Simulation summary

compound & symmetry & system & functional & remark & cell volume per atom [A^3/atom] & measured \\
\hline
Mg3ZnO4 & R-3m & -1.5% uniaxial strain along [0001] & rigid-ion Morse (force field) & - & 9.3 & - \\
Ge$_2$S$_2$Se & Cc & - & MACE-MPA-0 (machine-learned potential) & - & 32.4 & - \\
L12 GeMn$_3$ & - & -1% biaxial strain in the (001) plane & PET-OMat-S (machine-learned potential) & - & 12.1 & - \\
CaCu$_2$Pb$_2$Sc & P-3m1 & +1.5% biaxial strain in the (0001) plane & HSE06 & - & 22.9 & - \\
AlIrRuTi & F-43m & - & HSE06 & - & 13.8 & - \\
GaPOTeSe2 & P1 & - & PBEsol & - & 24.7 & - \\
Al$_2$InN$_3$ & P3m1 & +3% uniaxial strain along [0001] & PBEsol+D3(BJ) & - & 12.2 & - \\
ordered In$_{0.6}$Ga$_{0.4}$P$_{0.4}$Sb$_{0.6}$ & R3m & - & PBEsol & - & 28.6 & - \\
TaO & Fm-3m & - & r2SCAN-L & - & 11.3 & volume 10.81 Å³/atom (diffraction) \\
F$_6$OsRb & R-3 & - & r2SCANh & - & 15.8 & - \\
ClF$_5$O$_2$W$_2$ & C2/m & - & r2SCAN+rVV10 & - & 13.8 & - \\
AlIrPtTa & R3m & - & MACE-MPA-0 (machine-learned potential) & doubtful: it relaxed to a cell whose proportions differ from the given one's by over 8% & 16.0 & - \\
GaMg & R-3m & - & HSE06 & - & 19.5 & GaMg (I41/a): volume 19.16 Å³/atom (diffraction) \\
CdZnSe2 & P-4m2 & -2% biaxial strain in the (001) plane & r²SCAN & - & 25.3 & - \\
NbPd2 & C2/m & - & r²SCAN & - & 15.6 & - \\
FeSi$_4$ & Fmmm & - & HSE12 & - & 13.8 & - \\
Fe3AlNi2 & P3m1 & - & r²SCAN & - & 11.9 & - \\
La4Cu3Ge & Pmm2 & - & r²SCAN & - & 25.4 & - \\
AuPt & Pmmn & - & MACE-MPA-0 (machine-learned potential) & - & 16.8 & - \\
bulk Janus 3R-MoSSe & - & -0.75% biaxial strain in the (0001) plane & PET-OMat-S+D3(BJ) (machine-learned potential) & - & 18.3 & - \\
F$_8$InPt$_2$ & C2/m & +1% biaxial strain in the (010) plane & PET-OMat-S (machine-learned potential) & - & 16.6 & - \\
barium orthosilicate (Ba$_2$SiO$_4$) & I4/mmm & - & rigid-ion Morse (force field) & - & 14.2 & Ba2SiO4 (Pnma): volume 15.84 Å³/atom (diffraction) \\
Nb6InSn & Pm-3 & +1% uniaxial strain along [001] & PBEsol & - & 18.3 & - \\
Nb$_2$V & Cmmm & - & MS1 & - & 16.4 & - \\